Simulation summary

compound; symmetry; measured; functional; V/N [A^3/atom]
La4MgO12Ti3; P-1, no. 2; -; r2SCAN+U; 12.4
K3Pb2S6U; C2/m, no. 12; -; r2SCAN+rVV10; 27.3
CaGa2S4 (calcium gallium sulfide); Fddd, no. 70; CaGa2S4 (P21/c): volume = 22.55 Å³/atom (270 K, diffraction); r2SCAN; 22.1
IrAuSb4; P21/c; -; r2SCAN; 23.5
Os2Al3; I4/mmm; -; r2SCAN; 13.7
CoCu2Pt9; P4/mmm, no. 123; -; r2SCAN; 14.4
Li2NaPSe4; I-42m, no. 121; -; r2SCAN; 23.4
CaCl6NpRb; P-31c, no. 163; -; r2SCAN+rVV10; 33.3
Ca3Sr5; Cmmm, no. 65; -; r2SCAN; 51.4
NiPdZnZr; F-43m, no. 216; -; r2SCAN; 15.2
Nb2TiZn6; P6/mmm, no. 191; -; r2SCAN; 15.1
C12H12Ho2N2O16; P-1, no. 2; volume = 10.04 Å³/atom (298 K, diffraction); r2SCAN+rVV10; 9.7
AuGa3Sc2; Pmm2, no. 25; -; r2SCAN; 17.9
Hf3Ni12Zn; P4/mmm, no. 123; -; r2SCAN; 12.2
AuCuZn3; Cmcm, no. 63; -; r2SCAN; 14.1
BaCl6PuTl; P-31c, no. 163; -; r2SCAN+rVV10; 34.4
Zr2FeIr3Si4; P-4m2; -; r2SCAN; 15.4
AsCsO8V2; P-3, no. 147; -; r2SCAN; 16.1
Ba6P3S; P21/c; -; r2SCAN+rVV10; 37.5
La6AuZn; I4/mmm; -; r2SCAN; 32.6
AgC2NaO6; R-3, no. 148; -; r2SCAN; 11.3
As2CoLaRh; P4/nmm, no. 129; -; r2SCAN; 17.3
C8H9BF5NS; P-1; -; r2SCAN+rVV10; 9.8
BiPd8Pt2; C2/m, no. 12; -; r2SCAN; 15.7